| Compound | Space group | Case | lab value | Theory | Result |
|---|---|---|---|---|---|
| ilmenite NaSbO3 | R-3, No. 148 | (0001) plane strained biaxially by +1.2% | unstrained NaSbO3 (R-3): a = 5.301, c = 15.932 Å (X-ray diffraction); unstrained NaSbO3 (brizziite, R-3): density = 4.95 g/cm³ (calculated from X-ray cell) | DFT (PBE) | a 5.449 Å; cell parameter along the c axis 16.16 Å; ρ_calc 4.621 g cm⁻³; mean nearest-neighbour (NN) spacing 2.093 Å; shortest Sb–neighbor distance in the first coordination shell 2.026 Å; longest center-to-vertex distance in the Sb coordination polyhedron 2.053 Å |
| Hf2Ti3B2C3 | Cm, No. 8 | (010) plane strained biaxially by +1% | - | DFT (PBE) | a 10.22 Å; b-axis length 4.543 Å; cell parameter along the c axis 7.252 Å; ρ_calc 7.750 g cm⁻³; mean nearest-neighbour (NN) spacing 2.225 Å; shortest C–neighbor distance in the first coordination shell 2.154 Å |
| Hf4Zr3C3N4 | I4mm, No. 107 | - | - | DFT (PBE) | a 3.261 Å; cell parameter along the c axis 32.32 Å; ρ_calc 10.43 g cm⁻³; mean nearest-neighbour (NN) spacing 2.288 Å; shortest C–neighbor distance in the first coordination shell 2.264 Å; longest center-to-vertex distance in the C coordination polyhedron 2.320 Å |
| ordered CdS0.25Se0.5Te0.25 | Pm, No. 6 | - | - | DFT (PBEsol) | a 7.057 Å; b-axis length 4.327 Å; cell parameter along the c axis 7.495 Å; ρ_calc 5.568 g cm⁻³; mean nearest-neighbour (NN) spacing 2.600 Å; lattice angle β of the conventional cell 90.12 degrees |
| β-SnS | Cmcm | - | SnS (Pnma): density = 5.08 g/cm³ (288 to 298 K) | rev-vdW-DF2 | a 4.085 Å; b-axis length 11.51 Å; cell parameter along the c axis 4.100 Å; ρ_calc 5.192 g cm⁻³; mean nearest-neighbour (NN) spacing 2.604 Å |
| Al4NPAs2 | Cm, No. 8 | (001) plane strained biaxially by -3% | - | DFT (r2SCAN) | a 13.36 Å; b-axis length 3.643 Å; cell parameter along the c axis 6.517 Å; ρ_calc 3.520 g cm⁻³; mean nearest-neighbour (NN) spacing 2.146 Å; shortest P–neighbor distance in the first coordination shell 2.285 Å |
| NaCdO2 | R-3m, No. 166 | - | - | DFT (PBEsol) | a 3.285 Å; cell parameter along the c axis 16.38 Å; ρ_calc 5.446 g cm⁻³; mean nearest-neighbour (NN) spacing 2.296 Å |
| GaAl2InO6 | Cm | +1% biaxial strain in the (001) plane | - | DFT (PBE) | a 12.38 Å; b-axis length 3.085 Å; cell parameter along the c axis 6.017 Å; ρ_calc 5.012 g cm⁻³; mean nearest-neighbour (NN) spacing 1.894 Å; shortest Al–neighbor distance in the first coordination shell 1.794 Å |
| Pt3Zn3Sn2 | P-6m2, No. 187 | (0001) plane strained biaxially by +3% | - | DFT (PBEsol) | a 6.241 Å; cell parameter along the c axis 4.040 Å; ρ_calc 12.41 g cm⁻³; mean nearest-neighbour (NN) spacing 2.666 Å; shortest Sn–neighbor distance in the first coordination shell 2.748 Å; longest center-to-vertex distance in the Sn coordination polyhedron 3.128 Å |
| YGe2NbO8 | I-4, No. 82 | - | - | DFT (PBEsol) | a 4.863 Å; cell parameter along the c axis 10.68 Å; ρ_calc 5.984 g cm⁻³; mean nearest-neighbour (NN) spacing 1.841 Å; shortest O–neighbor distance in the first coordination shell 1.777 Å; longest center-to-vertex distance in the O coordination polyhedron 1.789 Å |
| MoN | P63/mmc | - | MoN (phase not stated): density = 9180 kg/m³ | DFT (LDA) | a 2.811 Å; cell parameter along the c axis 11.20 Å; ρ_calc 9.534 g cm⁻³; mean nearest-neighbour (NN) spacing 2.129 Å |
| alpha-cristobalite GeO2 | P41212 | -1.6% biaxial strain in the (110) plane | unstrained GeO2 (argutite, P42/mnm): density = 6.28 g/cm³ (from X-ray cell); unstrained GeO2 (α-cristobalite type, P41212): a = 4.99, c = 7.06 Å | DFT (PBEsol) | a 4.964 Å; cell parameter along the c axis 7.070 Å; ρ_calc 3.990 g cm⁻³; mean nearest-neighbour (NN) spacing 1.753 Å; shortest O–neighbor distance in the first coordination shell 1.753 Å; longest center-to-vertex distance in the O coordination polyhedron 1.756 Å |